Computed values

According to PET-OMat-S (machine-learned potential), hexagonal La2O2S (biaxial ε∥ = -1.2%, (11-20) plane) has a volume of 19.6 Å³/atom. In experiments on unstrained La2O2S (P-3m1), the volume is 19.70 Å³/atom (diffraction).

At the r2SCAN level, Ga4C (space group Pm-3m) shows a volume of 16.0 Å³/atom.

At the MACE-MPA-0 (machine-learned potential) level, Al4As5Ga2P (space group #8) shows a volume of 23.1 Å³/atom.

According to PET-OMAD-S (machine-learned potential), bct In (remark: doubtful) has a volume of 25.6 Å³/atom. Experimentally, it has a volume of 25.49 Å³/atom (diffraction).

At the PBE level, Al2AsInP2 (space group #156) shows a volume of 23.5 Å³/atom.

According to GFN1-xTB (tight binding), WSSe (space group P-6m2) has a volume of 17.9 Å³/atom.

At the PBE level, V2TaTiC4 (vanadium tantalum titanium carbide) (space group #13) (biaxial ε∥ = +1.5%, (100) plane) shows a volume of 10.1 Å³/atom.

According to r2SCAN, NbMo (space group Cmmm) has a volume of 16.7 Å³/atom.

At the PBE level, GeSi2 (space group #156) ([0001] axis strained uniaxially by -2%) shows a volume of 21.2 Å³/atom.

At the LDA level, TiTaNbN3 (titanium tantalum niobium nitride) (space group #15) shows a volume of 10.0 Å³/atom.

At the PET-OMat-S (machine-learned potential) level, C6Si5Sn (space group #156) ([0001] axis strained uniaxially by -2%) shows a volume of 11.2 Å³/atom.

At the PET-OMat-S (machine-learned potential) level, Cu2CdSnTe4 (copper cadmium tin telluride) (space group #121) shows a volume of 31.1 Å³/atom.

According to Tersoff (force field), SiGe (space group Cm) has a volume of 21.3 Å³/atom.

According to rigid-ion Morse (force field), O4SiTi (space group #3) has a volume of 15.5 Å³/atom.

At the MACE-MPA-0 (machine-learned potential) level, h-BN-type MgO shows a volume of 11.2 Å³/atom. Measurements on MgO (Fm-3m) find a volume of 9.34 Å³/atom (diffraction).

At the PBEsol level, zinc-blende FeN (space group #216) ([110] axis strained uniaxially by -0.8%) shows a volume of 9.1 Å³/atom. When unstrained FeN (F-43m) is measured, the volume is 9.99 Å³/atom (diffraction).